Sc5NO5 (No. 12) / SevenNet-0 (machine-learned potential) / volume 11.9 Å³/atom
CuC2NH2Br (No. 2) / HSE06+D3 / volume 13.9 Å³/atom; vs experiment: volume = 13.89 Å³/atom (120 K, diffraction)